{"formula": "YInGa₄N₆", "sg": "Cm", "xc": "HSE06@PBE", "remark": "doubtful: the step to a band edge, which was taken from another method's bands, may not hold here", "computed band gap [eV]": 2.44}
{"formula": "ordered Ge₀.₅Sn₀.₅O", "sg": "Pma2", "xc": "HSE06@PBE", "computed band gap [eV]": 2.64}
{"formula": "AuAgZn₂", "sg": "Fm-3m", "case": "+0.8% biaxial strain in the (001) plane", "xc": "DFT (PBEsol)", "computed band gap [eV]": 0.00}
{"formula": "orthorhombic tridymite (SiO₂)", "sg": "C222₁", "case": "-1.2% uniaxial strain along [100]", "xc": "DFT (PBE)", "computed band gap [eV]": 5.55, "measured": "unstrained SiO2 (amorphous): band gap = 8.9 eV (approximate)"}
{"formula": "hexagonal diamond Si", "sg": "P63/mmc", "case": "+3.6% biaxial strain in the (0001) plane, other dimensions held", "xc": "GW (G0W0@LDA)", "computed band gap [eV]": 0.97, "measured": "unstrained Si (4-layer polytype, P63/mmc): band gap = 1.2 eV (optical transmission)"}
{"formula": "ordered In₀.₅Al₀.₅Sb", "sg": "R3m", "case": "+6.75% shear strain between [11-20] and [0001]", "xc": "LAK", "computed band gap [eV]": 0.54}
{"formula": "YGaN₂", "sg": "Cm", "xc": "DFT (PBE)", "computed band gap [eV]": 1.45}
{"formula": "HgSnBr6", "case": "sheet", "xc": "LDA+U", "computed band gap [eV]": 1.88}
{"formula": "GeCO4", "sg": "F-43m", "xc": "GW (G0W0@PBE)", "computed band gap [eV]": 5.94}
{"formula": "WTeMo₂O₁₂", "sg": "P4", "xc": "B3LYP", "computed band gap [eV]": 2.19}
{"formula": "InAlO₃", "sg": "R32", "case": "R32 order with 75% unlike pairs", "xc": "HSEsol", "computed band gap [eV]": 3.86}
{"formula": "CsTaS₃", "sg": "P6₃mc", "case": "+2% biaxial strain in the (0001) plane, other dimensions held", "xc": "DFT (r2SCAN)", "computed band gap [eV]": 0.73}
{"formula": "Hf3TaS3Se5", "case": "sheet, +1% biaxial strain in its plane", "xc": "DFT (r2SCAN)", "computed band gap [eV]": 0.00}
{"formula": "ordered PbGe₀.₅Sn₀.₅", "sg": "P3m1", "case": "at 1 GPa", "xc": "DFT-LDA", "computed band gap [eV]": 0.00}
{"formula": "CaMg₂As₂", "sg": "P-3m1", "case": "+1.6% biaxial strain in the (0001) plane", "xc": "PBE+D4", "remark": "doubtful: the cell isn't fully relaxed", "computed band gap [eV]": 1.21}
{"formula": "K2HI", "sg": "P4/mmm", "case": "at 1 GPa", "xc": "WC", "computed band gap [eV]": 2.44}
{"formula": "SrSn₂As₂", "sg": "R-3m", "case": "+0.8% biaxial strain in the (0001) plane", "xc": "HSE06+D3(BJ)", "remark": "doubtful: the step to a band edge, which was taken from another method's bands, may not hold here", "computed band gap [eV]": 0.00}
{"formula": "pre-perovskite PbTiO3", "sg": "I4/m", "case": "+2% uniaxial strain along [110], other dimensions held", "xc": "optB88-vdW", "computed band gap [eV]": 2.42}
{"formula": "ZnSnCSe", "sg": "I2₁2₁2₁", "case": "+1.5% uniaxial strain along [010]", "xc": "hybrid DFT (HSE06)", "computed band gap [eV]": 0.59}
{"formula": "ordered CdS₀.₆Se₀.₄", "sg": "R3m", "xc": "B3LYP", "computed band gap [eV]": 1.99}
{"formula": "SrSnS₃", "sg": "Pnma", "case": "+3% uniaxial strain along [100]", "xc": "r²SCAN+rVV10", "computed band gap [eV]": 1.16}
{"formula": "Au2Ag", "sg": "P63/mmc", "xc": "r²SCAN+D3(BJ)", "computed band gap [eV]": 0.00}
{"formula": "Ge2As2Te5", "sg": "P-3m1", "case": "+3% uniaxial strain along [11-20]", "xc": "GW (G0W0@PBE)", "remark": "doubtful: the k-points may have missed a band edge, or a crossing of bands", "computed band gap [eV]": 0.31}
{"formula": "Li₄TiO₄", "sg": "Cmcm", "xc": "hybrid DFT (HSE06)", "computed band gap [eV]": 6.44}
{"formula": "CuInTe2", "sg": "I-42d", "xc": "optB88-vdW", "computed band gap [eV]": 0.00, "measured": "band gap = 1.06 eV"}
{"formula": "Ga₅AlP₆", "sg": "Pm", "case": "+3% biaxial strain in the (001) plane, other dimensions held", "xc": "HSE06@PBE", "computed band gap [eV]": 1.96}
{"formula": "InB₂N₃", "sg": "Cm", "xc": "HSE03", "computed band gap [eV]": 3.32}
{"formula": "MgZn₂O₃", "sg": "Cmc2₁", "case": "+1.6% uniaxial strain along [010]", "xc": "HSE06@PBE", "computed band gap [eV]": 3.04, "measured": "MgZn2O3 (alloy, P63mc): band gap = 3.99 eV (film, optical transmission)"}
{"formula": "MoReS₂Te₂", "sg": "P3m1", "case": "+1% biaxial strain in the (0001) plane", "xc": "PBE+D3(BJ)", "computed band gap [eV]": 0.00}
{"formula": "B3PSb2", "sg": "P3m1", "case": "-1% biaxial strain in the (0001) plane", "xc": "DFT (PBE)", "computed band gap [eV]": 0.39}
{"formula": "rocksalt SnTe", "xc": "hybrid DFT (HSE06)", "computed band gap [eV]": 0.25, "measured": "band gap = 0.18 eV (rock salt)"}
{"formula": "ordered YSc₀.₅In₀.₅N₂", "sg": "P2/m", "case": "-0.8% biaxial strain in the (001) plane", "xc": "DFT (PBEsol)", "computed band gap [eV]": 0.68}